When YScCu2O4 (P-3m1) (-3.6% biaxial strain in the (0001) plane) is calculated with r2SCAN, the lattice constant a is 3.262 Å, the lattice constant c is 11.64 Å, the density is 5.033 g/cm³, the mean distance to the nearest neighbour is 1.913 Å, the shortest distance from Y to its first shell of neighbours is 2.213 Å and the longest distance from Y to its first shell of neighbours is 2.213 Å.
We ran HSE06+D3 on C9H6FNO3Se (No. 2) (remark: doubtful: two programs disagree under rVV10) and found that its lattice constant a is 5.569 Å and its lattice constant b is 7.897 Å.
We ran r2SCAN on Mo2Ni2W (No. 107) (-0.8% uniaxial strain along [001]) and found that its lattice constant a is 3.135 Å, its lattice constant c is 13.82 Å, its density is 12.06 g/cm³, its mean distance to the nearest neighbour is 2.545 Å, its shortest distance from Ni to its first shell of neighbours is 2.501 Å and its longest distance from Ni to its first shell of neighbours is 3.135 Å.
When C5H8F4N2O (C2/c) (+0.75% biaxial strain in the (001) plane) is calculated with r²SCAN+D3(BJ), the lattice constant a is 10.20 Å, the lattice constant b is 10.60 Å, the lattice constant c is 6.743 Å, the density is 1.786 g/cm³, the mean distance to the nearest neighbour is 1.228 Å and the shortest distance from N to its first shell of neighbours is 1.409 Å. Measurements on C5H8F4N2O (C2/c) find a = 10.33, b = 10.607, c = 6.864 Å (93 K, on the paper's own axes).
We ran r2SCAN on BaCd6Zn (No. 123) (-1% biaxial strain in the (110) plane) and found that its lattice constant a is 4.708 Å, its lattice constant c is 9.188 Å, its density is 7.153 g/cm³, its mean distance to the nearest neighbour is 2.897 Å, its shortest distance from Zn to its first shell of neighbours is 2.783 Å and its longest distance from Zn to its first shell of neighbours is 2.783 Å.
We ran HSE06 on Ca4ZnO5 (I4) and found that its lattice constant a is 7.407 Å, its lattice constant c is 4.790 Å, its density is 3.863 g/cm³ and its mean distance to the nearest neighbour is 2.247 Å.
When Au4Ca5Mg (No. 123) (+2.4% uniaxial strain along [001]) is calculated with r2SCAN, the lattice constant a is 3.621 Å, the lattice constant c is 19.24 Å, the density is 6.665 g/cm³, the mean distance to the nearest neighbour is 3.154 Å, the shortest distance from Au to its first shell of neighbours is 3.087 Å and the longest distance from Au to its first shell of neighbours is 3.163 Å.
We ran r2SCAN on Cd3S2Se4Zn3 (No. 6) (-0.8% biaxial strain in the (001) plane) and found that its lattice constant a is 7.051 Å, its lattice constant b is 4.059 Å, its lattice constant c is 10.19 Å, its density is 5.202 g/cm³, its mean distance to the nearest neighbour is 2.452 Å and its shortest distance from Cd to its first shell of neighbours is 2.539 Å.
When Cs3GaO6Tl2 (No. 12) (+0.75% biaxial strain in the (010) plane) is calculated with HSE06, the lattice constant a is 5.962 Å, the lattice constant b is 10.20 Å, the lattice constant c is 6.996 Å, the density is 7.921 g/cm³, the mean distance to the nearest neighbour is 2.352 Å and the shortest distance from Cs to its first shell of neighbours is 2.954 Å.
When O10Sr4Zr3 (No. 139) is calculated with HSE06, the lattice constant a is 4.136 Å, the lattice constant c is 29.20 Å, the density is 5.213 g/cm³, the mean distance to the nearest neighbour is 2.205 Å, the shortest distance from Zr to its first shell of neighbours is 2.066 Å and the longest distance from Zr to its first shell of neighbours is 2.098 Å.
We ran r²SCAN+D3(BJ) on C7H8Se (No. 4) and found that its lattice constant a is 5.521 Å, its lattice constant b is 4.814 Å, its lattice constant c is 12.87 Å, its density is 1.677 g/cm³, its mean distance to the nearest neighbour is 1.153 Å and its β of the conventional cell is 97.82 °.
We ran r2SCAN on Ti5TaSb2 (P-4m2) (-1% uniaxial strain along [001]) and found that its lattice constant a is 5.218 Å, its lattice constant c is 5.194 Å, its density is 7.795 g/cm³, its mean distance to the nearest neighbour is 2.676 Å, its shortest distance from Ti to its first shell of neighbours is 2.597 Å and its longest distance from Ti to its first shell of neighbours is 3.263 Å.
When AgBaLuS3 (No. 63) (-1% biaxial strain in the (001) plane) is calculated with r2SCAN, the lattice constant a is 4.039 Å, the lattice constant b is 13.55 Å, the lattice constant c is 10.28 Å, the density is 6.096 g/cm³, the mean distance to the nearest neighbour is 2.630 Å and the shortest distance from Ag to its first shell of neighbours is 2.479 Å.
We ran r2SCAN on AlCu3Te4 (No. 121) (+2% uniaxial strain along [001]) and found that its lattice constant a is 5.857 Å, its lattice constant c is 12.23 Å, its density is 5.762 g/cm³, its mean distance to the nearest neighbour is 2.561 Å, its shortest distance from Te to its first shell of neighbours is 2.548 Å and its longest distance from Te to its first shell of neighbours is 2.635 Å.
When CuGe2NiY (No. 119) is calculated with PBEsol, the lattice constant a is 4.011 Å, the lattice constant c is 9.917 Å, the density is 7.419 g/cm³ and the mean distance to the nearest neighbour is 2.507 Å.
When C6H10N2O4 (Ibam) (at 4.5 GPa) is calculated with r²SCAN+D3(BJ), the lattice constant a is 8.090 Å, the lattice constant b is 11.99 Å, the lattice constant c is 6.291 Å, the density is 1.895 g/cm³, the mean distance to the nearest neighbour is 1.123 Å and the shortest distance from H to its first shell of neighbours is 1.030 Å. Experimentally, C6H10N2O4 (Ibam) has a = 8.251, b = 12.409, c = 7.026 Å (single crystal, 293 K, single-crystal X-ray diffraction, on the paper's own axes).